DFT results

Formula & Space group & System & Theory & Remark & Result & observed \\
\hline
Mg2HfZrO6 & P4/mmm, No. 123 & - & DFT (PBE) & doubtful: it includes the strain energy of another functional's geometry & formation energy -2.60 eV per atom & - \\
Na2NbNO6 & R32, No. 155 & at 10 gigapascals & DFT (PBEsol) & - & lattice constant a 5.244 Å; lattice constant c 14.25 Å; density 3.653 g/cm³; mean distance to the nearest neighbour 1.644 Å; shortest distance from Na to its first shell of neighbours 2.147 Å; longest distance from Na to its first shell of neighbours 2.147 Å & - \\
Ag2CeAs2 & P-3m1 & -1% biaxial strain in the (10-10) plane & DFT (PBE) & without LO-TO splitting & highest zone-center phonon frequency 171 cm⁻¹ & - \\
ordered Ge0.5Si0.5O2 & C222_1, No. 20 & - & DFT (PBE) & - & shear modulus (Hill average) 31.04 GPa; Young's modulus (Hill average) 61.01 GPa & - \\
HfGe2Si3N8 & C2, No. 5 & - & rSCAN & - & mean electron effective mass 0.45 electron masses & - \\
YHo3N4 & Pm-3m & - & HSE06+D3(BJ) & - & net magnetic moment 1.50 μB per atom & - \\
VRuSi & F-43m, No. 216 & - & DFT (PBEsol) & - & elastic constant C11 237.7 GPa; elastic constant C12 179.8 GPa; elastic constant C44 46.78 GPa; Poisson's ratio (Hill average) 0.409; longitudinal speed of sound in a polycrystal 6.162 km/s; transverse speed of sound in a polycrystal 2.418 km/s & - \\
GeFe2O4 & Fd-3m, No. 227 & - & CHGNet 0.3.0 (machine-learned potential) & - & volume 11.1 Å³ per atom & volume = 10.63 Å³/atom (diffraction) \\
MgZn2O3 & P3m1 & - & DFT (PBE) & - & lattice constant a 3.294 Å; lattice constant c 15.75 Å; density 4.559 g/cm³; mean distance to the nearest neighbour 1.998 Å; shortest distance from Zn to its first shell of neighbours 2.002 Å; longest distance from Zn to its first shell of neighbours 2.019 Å & - \\
CaMnF2I2 & R-3m, No. 166 & in the unit cell of CaHgF2I2 & RPBE & - & largest spin moment on one atom 4.363 μB & - \\
cubic perovskite CsCaF3 & - & ε_biax = +2% in the (001) plane, all other strains zero & MACE-MPA-0+D3(BJ) (machine-learned potential) & - & energy relative to the unstrained cell 5.241 meV/atom; mean in-plane stress, positive in tension 2.113 GPa & - \\
LiCuCl2 & R-3m, No. 166 & at 3 gigapascals & DFT (r2SCAN) & - & calculated band gap 2.73 eV & - \\
VGaO2F2 & C2/c & - & PBE+U & - & volume 12.7 Å³ per atom & - \\
Cd2FeClBr5 & P3m1 & -0.75% biaxial strain in the (0001) plane & DFT-LDA & - & calculated band gap 0.00 eV & - \\
layered perovskite Sr2MoO4 & - & biaxially strained by +3% in the (001) plane & DFT (PBEsol) & - & volume 14.3 Å³ per atom & - \\
Mn3Fe3Sn2N2 & P-4m2 & - & DFT (r2SCAN) & - & net magnetic moment 1.50 μB per atom & - \\